Computed values

rhombohedral Ca4Bi2S7 (calcium bismuth sulfide) (space group R-3m, no. 166)
functional: HSE06+D3
computed band-gap energy: 1.94 eV

triclinic Bi2Sb3As3O12 (space group P-1, no. 2)
functional: HSE
computed Eg (direct): 3.65 eV

rhombohedral Sc-W-Re compound Sc3WRe5 (space group R-3m, no. 166), (01-12) face
functional: GGA-PBEsol
specific surface energy: 2.91 J/m^2

cubic Th3HfO8 (thorium hafnium oxide) (space group Pm-3m, no. 221)
functional: r2SCAN+rVV10
compression modulus: 216 GPa

cubic Ba3SrHf4O12 (barium strontium hafnium oxide) (space group Im-3m, no. 229)
functional: r²SCAN
mass density: 8.10 g cm⁻³
energy relative to the most stable decomposition products: 11 meV per atom
E_coh: 7.03 eV/atom

orthorhombic AgAlS2 (silver thioaluminate) (space group Pna21, no. 33)
functional: r2SCAN+rVV10
average volume per atom: 21.0 Å^3/atom
experiment: AgAlS2 (P3m1): volume 18.14 Å³/atom (diffraction)

Ti13Se8S18 (space group P-3m1)
functional: r2SCAN+rVV10
mass density: 3.88 g cm⁻³
energy relative to the most stable decomposition products: 30 meV per atom
E_coh: 5.04 eV/atom
total DOS at the Fermi energy: 0.16 per eV per atom

triclinic Cd2GeTeSe3 (space group P1, no. 1)
functional: r2SCAN+rVV10
E_f: -0.48 eV/atom

ZrS2 (space group Pnma)
functional: r2SCAN+rVV10
shear modulus G: 26 GPa
E: 64 GPa

rhombohedral Ti4Au6N3 (titanium gold nitride) (space group R-3m, no. 166)
functional: r²SCAN
mass density: 13.08 g cm⁻³
energy relative to the most stable decomposition products: 23 meV per atom
E_coh: 5.12 eV/atom
total DOS at the Fermi energy: 0.38 per eV per atom

tetragonal MgW2O6 (magnesium tungsten oxide) (space group P42/mnm, no. 136)
functional: r2SCAN+rVV10
magnetization M: 0.00 μB/atom

In3GaO6 (space group R-3)
functional: HSE
average volume per atom: 12.2 Å^3/atom

rhombohedral K-Rh-In-Sn compound K3Rh9In3Sn8 (space group R-3m, no. 166)
functional: r2SCAN+rVV10
compression modulus: 47 GPa

rhombohedral Mg18GeSe13S6 (space group R-3, no. 148), As at the Se position
functional: the study of a defect (r2SCAN+rVV10, against HSE06's band edges, with one trapped carrier's self-interaction removed)
defect formation energy (DFE) with EF at the center of the band gap, under defect-favoring growth conditions: 1.66 eV

KTaW2Si6N12 (space group P-62m)
functional: r²SCAN
mass density: 5.79 g cm⁻³
E_coh: 6.18 eV/atom

rhombohedral Hf3Pb2C2 (hafnium lead carbide) (space group R-3m, no. 166), (0001) face
functional: r²SCAN
specific surface energy: 0.11 J/m^2